Benchmark for PtSbS (P213)

Band gap. Calculations give 0.00 eV with PBE, 0.00 eV with MS-PBEl, 0.00 eV with WC, 0.00 eV with rev-vdW-DF2, 0.00 eV with LDA, 0.00 eV with LAK, 0.00 eV with PBEsol, 0.00 eV with vdW-DF2, 0.00 eV with HSE06, 0.00 eV with BEEF-vdW, 0.00 eV with r²SCAN and 0.00 eV with r2SCAN+rVV10. Measurements give 0 eV (a metal, no gap).

Superconducting temperature. Calculations give 2.7 K with PBEsol with spin–orbit coupling, by McMillan's formula, 3.2 K with r2SCAN, by Allen and Dynes formula, 2.6 K with r²SCAN, 3.1 K with r2SCAN, by McMillan's formula, 2.3 K with PBEsol with spin–orbit coupling and 2.7 K with PBEsol with spin–orbit coupling, by Allen and Dynes formula. Experiment gives 0.15 K (from the onset of zero resistance, on a polycrystal).

Lattice constant a. Calculations give 6.243 Å with r²SCAN. Experiment gives 6.174 Å (ullmannite-type cubic, 300 K, powder X-ray diffraction).